Calculated properties

Task: estimate the r²SCANh result for ordered Cd0.8Hg0.2S [Cm, no. 8].
Answer: theoretical largest gap near E_F 1.470 eV and theoretical E_LUMO − E_HOMO 1.470 eV

As measured, unstrained HfS2 (1T, CdI2-type, P-3m1) has a band gap of 1.99 eV (300 K, optical absorption).
Task: estimate the HSE06 result for 1T-HfS2 [P-3m1] (under +3% of biaxial strain in the (0001) plane).
Answer: theoretical largest gap near E_F 1.920 eV and theoretical E_LUMO − E_HOMO 1.920 eV